Task: estimate the GGA-PBEsol result for the WGeSi(100) surface (I4mm, no. 107) (4.9 Å film).
Answer: DOS near E$_{F}$ (about ±0.2 eV) 0.467 states/eV per atom

Q: What does WC give for the TiMo(010) surface (Cmmm, no. 65) (6.9 Å film)?
A: The DOS near E$_{F}$ (about ±0.2 eV) is 1.178 states/eV per atom.

Task: estimate the GGA-PBEsol result for the BaFe$_{2}$PAs(100) surface (I4mm, no. 107) (7.7 Å film) (remark: doubtful).
Answer: DOS near E$_{F}$ (about ±0.2 eV) 1.451 states/eV per atom

Task: estimate the WC result for the (11-20) surface of hcp Ag (P63/mmc) (4.4 Å film) (remark: doubtful).
Answer: DOS near E$_{F}$ (about ±0.2 eV) 0.316 states/eV per atom

Task: estimate the GGA-PBEsol result for BaPb (Cmcm).
Answer: DOS near E$_{F}$ (about ±0.2 eV) 0.430 states/eV per atom

Task: estimate the GGA-PBEsol result for the NiCuAl$_{3}$(11$\bar{2}$0) surface (P3m1, no. 156) (4.1 Å film).
Answer: DOS near E$_{F}$ (about ±0.2 eV) 0.480 states/eV per atom

Task: estimate the rev-vdW-DF2 result for Li$_{2}$AgGe (Fm$\bar{3}$m, no. 225).
Answer: DOS near E$_{F}$ (about ±0.2 eV) 0.296 states/eV per atom and average v$_{F}$ 9.970 10⁵ m/s

Q: What does GGA-PBEsol give for a (100) film of CeFeSi (about 8 Å thick (on the ordered crystal's own axes), with Al for the outermost Si)?
A: The DOS near E$_{F}$ (about ±0.2 eV) is 1.331 states/eV per atom.

Task: estimate the PBE+D4 result for Au$_{3}$AgIn (P3m1, no. 156).
Answer: DOS near E$_{F}$ (about ±0.2 eV) 0.331 states/eV per atom

Task: estimate the GGA-PBEsol result for rhombohedral Bi (R-3m) (remark: doubtful).
Answer: DOS near E$_{F}$ (about ±0.2 eV) 0.069 states/eV per atom

Q: What does GGA-PBEsol give for the (110) surface of tetragonal LaC2 (I4/mmm) (5.5 Å film)?
A: The DOS near E$_{F}$ (about ±0.2 eV) is 0.325 states/eV per atom.

Q: What does GGA-PBE give for the C54 TiSi$_{2}$(001) surface (Fddd, no. 70) (12.7 Å film)?
A: The DOS near E$_{F}$ (about ±0.2 eV) is 0.557 states/eV per atom.

Q: What does RPBE give for the ScHfSi(11$\bar{2}$0) surface (P6$_{3}$/mmc, no. 194) (4.7 Å film)?
A: The DOS near E$_{F}$ (about ±0.2 eV) is 1.211 states/eV per atom.

Q: What does LDA (VWN) give for the ordered Zr$_{0.5}$Ti$_{0.5}$N(010) surface (Pmmn, no. 59) (8.8 Å film)?
A: The DOS near E$_{F}$ (about ±0.2 eV) is 0.426 states/eV per atom.

Q: What does GGA-PBE give for HfVS4 (P2/m)?
A: The DOS near E$_{F}$ (about ±0.2 eV) is 0.441 states/eV per atom, the electron spin polarization in an energy window around E$_{F}$ is 88.99 % and the highest spin magnetic moment among all atomic sites is 1.289 Bohr magnetons.

Task: estimate the r²SCAN result for the Hf$_{3}$CoPd$_{2}$Ge$_{3}$(010) surface (Amm2, no. 38) (5.9 Å film).
Answer: DOS near E$_{F}$ (about ±0.2 eV) 0.681 states/eV per atom

Q: What does GGA-PBEsol give for the Ru$_{2}$B$_{3}$(10$\bar{1}$0) surface (P6$_{3}$/mmc, no. 194) (10.0 Å film)?
A: The DOS near E$_{F}$ (about ±0.2 eV) is 0.330 states/eV per atom.

Task: estimate the optB86b-vdW result for monoclinic CoGe.
Answer: DOS near E$_{F}$ (about ±0.2 eV) 0.570 states/eV per atom

Task: estimate the rVV10 result for the (001) surface of alpha-MoSi2 (I4/mmm) (11.7 Å film).
Answer: DOS near E$_{F}$ (about ±0.2 eV) 0.334 states/eV per atom

Task: estimate the LDA result for a sheet of NbWS$_{4}$ (Pm, no. 6) (2 layers).
Answer: DOS near E$_{F}$ (about ±0.2 eV) 0.491 states/eV per atom

Task: estimate the GGA-PBE result for the CoNiGeSi(001) surface (P2$_{1}$, no. 4) (4.6 Å film).
Answer: DOS near E$_{F}$ (about ±0.2 eV) 0.770 states/eV per atom

In the lab, Fe2As (P4/nmm) shows an ordered moment of 1.28 μB (for Fe, neutron diffraction).
Task: estimate the GGA-PBE result for Cu2Sb-type Fe$_{2}$As.
Answer: DOS near E$_{F}$ (about ±0.2 eV) 0.899 states/eV per atom, electron spin polarization in an energy window around E$_{F}$ -68.31 % and highest spin magnetic moment among all atomic sites 2.490 Bohr magnetons

Q: What does GGA-PBE give for CaAgNiP2 (I-4m2)?
A: The DOS near E$_{F}$ (about ±0.2 eV) is 0.261 states/eV per atom.

Task: estimate the GGA-PBE result for the ScNi$_{2}$Si$_{2}$(100) surface (I4/mmm, no. 139) (5.7 Å film).
Answer: DOS near E$_{F}$ (about ±0.2 eV) 0.735 states/eV per atom

Q: What does GGA-PBE give for a (10-10) film of NiTe (about 10 Å thick, with S for the outermost Te)?
A: The DOS near E$_{F}$ (about ±0.2 eV) is 0.728 states/eV per atom.

Q: What does RPBE give for a (10-10) film of Ti (about 10 Å thick, with Ta for the outermost Ti)?
A: The DOS near E$_{F}$ (about ±0.2 eV) is 1.478 states/eV per atom.

Q: What does GGA-PBEsol give for the body-centered tetragonal Sn(110) surface (I4/mmm, no. 139) (15.1 Å film)?
A: The DOS near E$_{F}$ (about ±0.2 eV) is 0.524 states/eV per atom.

Q: What does GGA-PBE give for the rock-salt ZrN(110) surface (Fm$\bar{3}$m, no. 225) (13.0 Å film)?
A: The DOS near E$_{F}$ (about ±0.2 eV) is 0.453 states/eV per atom.

Q: What does optB88-vdW give for the MnP-type ZrTe(100) surface (Pnma, no. 62) (14.8 Å film)?
A: The DOS near E$_{F}$ (about ±0.2 eV) is 0.757 states/eV per atom.

Q: What does vdW-DF-C09 give for the HfNb$_{2}$CN$_{2}$(10$\bar{1}$0) surface (P$\bar{3}$m1, no. 164) (8.2 Å film)?
A: The DOS near E$_{F}$ (about ±0.2 eV) is 0.401 states/eV per atom.

Task: estimate the r2SCAN+SOC result for HfPtGe$_{2}$ (Pmn2$_{1}$, no. 31).
Answer: DOS near E$_{F}$ (about ±0.2 eV) 0.333 states/eV per atom

Q: What does GGA-PBE give for the (110) surface of NiCuAl (I4mm) (12.3 Å film)?
A: The DOS near E$_{F}$ (about ±0.2 eV) is 0.446 states/eV per atom.